- PbFCl-type CaFCl, under 4 GPa: DFT-r2SCAN calculated band gap 6.23 eV
- SrSe (Fm-3m), on the lattice of CaSe: HSE06@PBE calculated band gap 2.63 eV; vs expt.: unstrained SrSe (NaCl type, Fm-3m): band gap 3.81 eV (single crystal, 2 K, indirect, X conduction band to Γ valence band)
- layered LiCoO2 (R-3m), +1.5% biaxial strain in the (0001) plane: DFT-PBE calculated band gap 1.06 eV
- half-Heusler LiZnN, under 5 GPa: HSE03 calculated band gap 1.94 eV; vs expt.: LiZnN (F-43m) at ambient pressure: band gap 1.98 eV (photoacoustic spectroscopy)
- galena (PbS), geometry optimized from Pmmn: DFT-PBEsol calculated band gap 0.20 eV; vs expt.: band gap 0.39 eV (300 K)
- zincblende BP (F4̄3m), -1.5% (001) biaxial strain: PBE0 calculated band gap 2.61 eV; vs expt.: unstrained BP (F-43m): band gap 2.0 eV (300 K)
- Li1 Nb1 O2 (P6₃/mmc): HSE06@PBE calculated band gap 2.44 eV
- AlSb (F-43m), +1% biaxial strain in the (001) plane: PBE0 calculated band gap 2.29 eV; vs expt.: unstrained AlSb (F-43m): band gap 1.63 eV (300 K)